Computed values

Q: What does optB86b-vdW give for alpha-cadmium sulphate?
A: The theoretical direct band gap is 3.52 eV.

Q: What does HSE06+D3 give for smithsonite (zinc carbonate)?
A: The theoretical direct band gap is 6.89 eV.

Task: estimate the r²SCAN0 result for mercury(II) chloride [Pnma] (after r2SCAN+rVV10 structural relaxation).
Answer: theoretical direct band gap 5.12 eV
In the lab, it shows a band gap of 4.4 eV.

Task: estimate the BEEF-vdW result for neodymium scandate [Pnma] (remark: 4f levels left out).
Answer: theoretical direct band gap 4.35 eV
Measurements on NdScO3 (Pnma) find an optical gap of 5.52 eV (extrapolated as a direct edge, at an unstated temperature, by spectroscopic ellipsometry, on a film).

Q: What does r²SCANh give for Zn$_2$Mo$_3$O$_8$ [P6$_3$mc] (r2SCAN+U relaxed structure)?
A: The theoretical direct band gap is 2.68 eV.
When it is measured, the smallest direct gap is 1.9 eV (single crystal, photoelectrochemical photocurrent spectrum).

Q: What does r2SCAN give for cubic cobalt(II) oxide [Fm$\bar{3}$m]?
A: The theoretical direct band gap is 1.41 eV.

Task: estimate the r²SCANh result for osmium digermanide [C2/m].
Answer: theoretical direct band gap 0.83 eV

Task: estimate the PBEsol result for CsCl-type cesium auride [Pm$\bar{3}$m].
Answer: theoretical direct band gap 1.33 eV

Q: What does r²SCAN0 give for rutile tin dioxide [P4$_2$/mnm] (r2SCAN-optimized structure)?
A: The theoretical direct band gap is 4.03 eV.
In the lab, it shows a band gap of 3.6 eV (0 K).

Task: estimate the B3LYP result for zinc-blende aluminum phosphide [F$\bar{4}$3m].
Answer: theoretical direct band gap 4.38 eV
In the lab, it shows a smallest direct gap of 3.6 eV (298 K, at zone centre).

Q: What does LC-ωPBE give for CdI2-type iron(II) iodide (structure optimized with r2SCAN+rVV10+U)?
A: The theoretical direct band gap is 7.76 eV.

Q: What does LDA give for carbon [Fd$\bar{3}$m]?
A: The theoretical direct band gap is 5.63 eV.
In experiments on C (Fd-3m), the smallest direct gap is 7.3 eV (diamond).

Q: What does DD-RSH-CAM give for cubic silicon nitride (r2SCAN-optimized structure)?
A: The theoretical direct band gap is 5.43 eV.
As measured, Si3N4 (Fd-3m) has a band gap of 4.8 eV (cubic spinel, powder, soft X-ray absorption and emission spectroscopy).

Task: estimate the HSE06 with spin-orbit coupling result for thio-LISICON Li$_4$GeS$_4$ (r2SCAN-optimized structure).
Answer: theoretical direct band gap 3.71 eV
As measured, Li4GeS4 (Pnma) has a band gap of 4.13 eV (orthorhombic).

Task: estimate the PBEsol result for anosovite-type tantalum(V) nitride.
Answer: theoretical direct band gap 1.41 eV

Q: What does HSE06+D3 give for CaC2-type barium peroxide?
A: The theoretical direct band gap is 3.72 eV.